{"compound": "strontium hydride bromide", "space_group": "P4/nmm", "system": "(100) surface plane, 10.5-Å-thick slab", "method": "HSE06@PBE", "ionization energy [eV]": 5.95}
{"compound": "MgHfTiO5", "space_group": "C2/m", "system": "(100) surface, 10.0 Å film", "method": "PBE", "ionization energy [eV]": 7.37}
{"compound": "carbon", "system": "substitutional Si (Si(C)) in a sheet, sublattice concentration 1/32", "method": "r2SCAN", "remark": "doubtful", "ionization energy [eV]": 4.47}
{"compound": "rutile TiO2", "space_group": "P42/mnm", "system": "(110) surface, 13.0 Å film", "measured": "ionisation energy 7.67 eV (single crystal, (110) face, UPS work function plus XPS valence-band edge)", "method": "PBEsol+U", "ionization energy [eV]": 7.28}
{"compound": "monoclinic indium monoselenide", "space_group": "C2/m", "system": "freestanding sheet, 2-layer-thick film", "method": "PBE+D3(BJ)", "ionization energy [eV]": 5.46}
{"compound": "CaAl2PbSi", "space_group": "P3m1", "system": "(11-20) surface plane, 8.7-Å-thick slab", "method": "PBE", "ionization energy [eV]": 3.70}
{"compound": "SnBiSbTe4", "space_group": "C2/m", "system": "freestanding sheet, 2-layer-thick film", "method": "LDA", "ionization energy [eV]": 5.07}
{"compound": "InGaAlAs3", "space_group": "P3m1", "system": "(11-20) surface plane, 4.1-Å-thick slab", "method": "HSEsol", "ionization energy [eV]": 5.79}